* Na2CdGe2S6 (No. 9): PBEsol volume 23.9 Å³/atom [measured: volume 23.99 Å³/atom (296 K, diffraction)]
* L12 Mn3Ir: vdW-DF2 spin moment of Mn 2.81 μB [measured: ordered moment 2.6 μB (L12 (AuCu3 type), for Mn)]
* V2AlC MAX phase (P63/mmc): HSEsol formation energy -0.65 eV/atom [measured: formation enthalpy -188 kJ/mol (give or take 0.037, at 298 K, from a reaction's equilibrium temperature)]
* RbCuZrSe3 (No. 63): PBE0 theoretical least direct gap 1.68 eV [measured: band gap 0.95 eV (diffuse reflectance)]
* defect chalcopyrite zinc thiogallate (No. 82): MS2 volume 20.9 Å³/atom
* CaZn2P2 (No. 164): PBEsol volume 18.5 Å³/atom [measured: volume 19.31 Å³/atom (diffraction)]
* VCl3 (R-3): revTPSS (remark: it relaxed far from the starting structure) spin moment of V 1.69 μB
* C14 HfAl2 (P63/mmc): SCAN volume 16.9 Å³/atom
* cubic double perovskite barium yttrium tantalate: PBE0 (remark: of the electrons alone, at long wavelengths) refractive index 2.01, birefringence 0.000
* celestine (strontium sulfate) (No. 62): revPBE (remark: of the electrons alone, at long wavelengths) refractive index 1.64, birefringence 0.00895 [measured: refractive index 1.622 (celestine), size of the birefringence 0.009 (celestite, single crystal, at 589 nm)]
* L12 Zr3Al: r2SCAN0 magnetic moment 0.00 μB/atom
* selenium tetrachloride (No. 15): revPBE+D3 volume 27.0 Å³/atom [measured: volume 27.18 Å³/atom (diffraction)]